{"formula": "ordered Mg0.5Zn0.5Te", "sg": "P-4m2", "case": "+1% biaxial strain in the (100) plane", "xc": "LDA", "volume [Å³/atom]": 29.7}
{"formula": "La1 Ni2 Si2", "sg": "I4/mmm", "xc": "HSE12s", "volume [Å³/atom]": 16.1}
{"formula": "Ba2SrCa7Cd2", "sg": "I4mm", "xc": "r2SCAN+SOC", "volume [Å³/atom]": 42.2}
{"formula": "MgZn4Se3Te2", "sg": "R3m", "case": "-2% biaxial strain in the (0001) plane", "xc": "PET-OMat-S (machine-learned potential)", "volume [Å³/atom]": 26.1}
{"formula": "Pb1 S1 Se1 Zn1", "sg": "P63mc", "case": "at 3 GPa", "xc": "r2SCAN+rVV10", "volume [Å³/atom]": 23.8}
{"formula": "hexagonal-diamond germanium", "measured": "Ge (Fd-3m): volume = 22.63 Å³/atom (diffraction)", "xc": "PBEsol", "volume [Å³/atom]": 22.8}
{"formula": "Pd1 S1 Ta1 Te3", "sg": "P3m1", "xc": "BEEF-vdW", "volume [Å³/atom]": 26.1}
{"formula": "Zr4NiPd", "sg": "I422", "xc": "r2SCAN", "volume [Å³/atom]": 19.2}
{"formula": "Y6AlGaN2", "sg": "Fm-3m", "xc": "TM", "volume [Å³/atom]": 21.3}
{"formula": "Ge1 P1 W2", "sg": "Cmm2", "xc": "r2SCAN+rVV10", "volume [Å³/atom]": 14.4}
{"formula": "perovskite LaNiO3", "sg": "R-3c", "measured": "volume = 11.25 Å³/atom (diffraction)", "xc": "PET-OMat-S (machine-learned potential)", "volume [Å³/atom]": 11.7}
{"formula": "Nb3 Se4 Te4 W1", "sg": "P3m1", "xc": "SCAN+rVV10", "volume [Å³/atom]": 23.9}
{"formula": "Hf4GaPbAs6", "sg": "I-42m", "xc": "rMS-RPBEl", "volume [Å³/atom]": 19.5}
{"formula": "Cd2Si2P3As", "sg": "C2", "xc": "MACE-MPA-0 (machine-learned potential)", "volume [Å³/atom]": 22.5}
{"formula": "Ca2Rh3Ni", "sg": "R-3m", "case": "-1% uniaxial strain along [1-100]", "xc": "r2SCAN+rVV10", "volume [Å³/atom]": 16.6}
{"formula": "As2 Bi1 Cs1 Zn4", "sg": "P4/mmm", "case": "at 2 GPa", "xc": "optB88-vdW", "volume [Å³/atom]": 24.4}